{"formula": "In5Al2NP6", "sg": "Cm", "xc": "SevenNet-l3i5+D3(BJ) (machine-learned potential)", "modulus of rigidity (Hill average) [GPa]": 32.53, "polycrystalline Young's modulus (Hill) [GPa]": 84.47, "Poisson's ratio (Voigt–Reuss–Hill average)": 0.298, "hardness (Vickers, empirical estimate) [GPa]": 4.913}
{"formula": "Fe2Ga2S5", "case": "Cr substituting for Fe in a sheet, 1 in 8", "xc": "r2SCAN meta-GGA", "remark": "not the ground state", "cell spin magnetic moment [μB]": 26.47, "maximum local spin moment [μB]": 3.361}
{"formula": "AuI (gold monoiodide)", "sg": "Cmcm", "xc": "r2SCAN+D3(BJ)", "cell length a [Å]": 6.764, "b lattice parameter [Å]": 7.068, "lattice parameter c [Å]": 5.677}
{"formula": "intermetallic YPt2Al3", "sg": "P-3m1", "case": "neutral yttrium on the platinum site, supercell of 54 atoms", "xc": "GGA-PBEsol", "DOS within ~0.4 eV of EF [states/eV per atom]": 0.375}
{"formula": "Ga5AlAs6", "sg": "P31m", "xc": "r2SCAN meta-GGA", "cell length a [Å]": 6.921, "lattice parameter c [Å]": 6.588}
{"formula": "niobium molybdenum rhenium sulfide NbMo2ReS8", "sg": "Pmm2", "case": "neutral niobium on the molybdenum site (site 1 of 2), supercell of 24 atoms", "xc": "EV93", "DOS within ~0.4 eV of EF [states/eV per atom]": 0.322}
{"formula": "iridium germanide IrGe4", "sg": "P3121", "xc": "N12", "DOS within ~0.4 eV of EF [states/eV per atom]": 0.253}
{"formula": "BaIrCu", "sg": "C2/m", "xc": "r2SCAN meta-GGA", "formation energy from the elements [eV/atom]": -0.12}
{"formula": "Zn2Sn2SiGeO10", "sg": "C2", "xc": "DFT-LDA", "remark": "doubtful: it includes the strain energy of another functional's geometry", "formation energy from the elements [eV/atom]": -2.09}
{"formula": "Hf2Se3Te", "sg": "C2/m", "case": "Sb substituting for Te, 1 in 4", "xc": "rVV10", "remark": "doubtful: it relaxed to a cell whose proportions differ from the given one's by over 8%", "DOS within ~0.4 eV of EF [states/eV per atom]": 0.227}
{"formula": "niobium silicide Nb3Si2", "sg": "P4/mbm", "case": "strontium at the niobium position (6-fold site), 1-in-18 replacement", "xc": "PET-OMat-S (machine-learned potential)", "ΔE_sub [eV]": 3.31}
{"formula": "SrSeO4 (strontium selenate)", "sg": "P21/c", "case": "scandium at the strontium position, 1-in-4 replacement", "xc": "mTASK", "remark": "doubtful", "calculated maximum gap around the Fermi energy [eV]": 2.365}
{"formula": "intermetallic ScAuCuGa", "sg": "F-43m", "xc": "DFT-LDA", "remark": "doubtful: it includes the strain energy of another functional's geometry", "formation energy from the elements [eV/atom]": -0.52}
{"formula": "zinc-blende GaAs", "sg": "F-43m", "case": "Br substituting for As, 1 in 27", "xc": "GGA-PBEsol", "remark": "doubtful", "ΔE_sub [eV]": 0.97}
{"formula": "intermetallic PtAg3", "sg": "P-6m2", "xc": "BLYP", "DOS within ~0.4 eV of EF [states/eV per atom]": 0.372}
{"formula": "molybdenum rhenium sulfide MoReS4", "sg": "Pc", "case": "2D sheet, 1-layer-thick film", "xc": "optB88-vdW", "cleavage energy Ecl [J/m²]": 0.50}
{"formula": "intermetallic Ca2MgAg4Al3", "sg": "P-4m2", "xc": "HSE06 hybrid DFT", "DOS within ~0.4 eV of EF [states/eV per atom]": 0.428}
{"formula": "sodium lithium antimonide NaLi2Sb", "sg": "Fm-3m", "case": "neutral vacancy on the antimony sublattice, supercell of 32 atoms", "xc": "B1WC", "maximum local spin moment [μB]": 0.015}
{"formula": "β-distrontium silicate", "sg": "P21/c", "case": "iridium at the silicon position, 1-in-4 replacement", "xc": "r2SCAN+rVV10", "remark": "doubtful: the result may have an error that comes from the set-up or the analysis", "maximum local spin moment [μB]": 1.300}
{"formula": "Ru3PtGeSi3", "sg": "P4mm", "case": "(110) surface, 10.6 Å film", "xc": "r2SCAN meta-GGA", "mean nearest-neighbor separation [Å]": 2.457, "slab thickness between the outermost nuclei [Å]": 9.252, "shortest interatomic distance [Å]": 2.331}
{"formula": "W2MoS4Te2", "sg": "Cm", "case": "2D sheet, 2 layers thick", "xc": "HSE06+D3", "calculated direct band gap [eV]": 1.006}
{"formula": "intermetallic BaRh4Sn6(001)", "sg": "I-42m", "case": "9.6 Å thick layer", "xc": "r2SCAN meta-GGA", "work function φ [eV]": 4.32}
{"formula": "CaI2", "case": "Br substituting for I in a sheet, 1 in 24", "xc": "GGA-PBEsol", "ionization potential (IP) [eV]": 6.69}
{"formula": "Ti2VMo2", "case": "(0001) film, about 14 Å thick (on the ordered crystal's own axes), with Nb for the outermost Ti", "xc": "HSE06 hybrid DFT", "work function φ [eV]": 3.45}
{"formula": "ScCo2", "sg": "Fd-3m", "case": "neutral Sc vacancy, 24-atom cell", "xc": "PBEsol+SOC", "DOS within ~0.4 eV of EF [states/eV per atom]": 1.245, "cell spin magnetic moment [μB]": 16.14, "maximum local spin moment [μB]": 1.355, "largest orbital moment magnitude on any atom [μB]": 0.092}
{"formula": "intermetallic RuRhNi2(100)", "sg": "I-4m2", "case": "5.4 Å thick layer", "xc": "r2SCAN meta-GGA", "mean nearest-neighbor separation [Å]": 2.495, "slab thickness between the outermost nuclei [Å]": 3.499, "shortest interatomic distance [Å]": 2.484}
{"formula": "Y2C (yttrium hypocarbide)", "case": "(10-11) slab, thickness ≈ 9 Å, Lu substituted for the outermost Y", "xc": "HSE06 hybrid DFT", "DOS within ~0.2 eV of EF [states/eV per atom]": 0.620}
{"formula": "LiC6", "sg": "P6/mmm", "xc": "r2SCAN meta-GGA", "formation energy from the elements [eV/atom]": -0.13}
{"formula": "InAl2P2As", "sg": "P63mc", "case": "germanium at the arsenic position, 1-in-8 replacement", "xc": "HSE06 hybrid DFT", "calculated electronic gap between occupied and empty levels [eV]": 0.000}
{"formula": "intermetallic Y2CuAl3(010)", "sg": "Cm", "case": "4.4 Å thick layer", "xc": "r2SCAN meta-GGA", "surface energy per unit area [J/m²]": 1.40}
{"formula": "WTi2SiC4", "sg": "P3m1", "case": "chromium at the tungsten position, 1-in-4 replacement", "xc": "optB86b-vdW", "remark": "doubtful: it includes the strain energy of another functional's geometry", "ΔE_sub [eV]": -0.47}
{"formula": "RuB2 (ruthenium diboride)", "sg": "Pmmn", "measured": "a = 4.645, b = 2.865, c = 4.046 Å (orthorhombic layered, puckered boron honeycomb, powder x-ray diffraction, on the paper's own axes), density = 7.567 g/cm³ (X-ray)", "xc": "r2SCAN meta-GGA", "cell length a [Å]": 2.870, "b lattice parameter [Å]": 4.646, "lattice parameter c [Å]": 4.040, "density [g/cc]": 7.564, "mean nearest-neighbor separation [Å]": 1.933, "shortest interatomic distance [Å]": 1.822}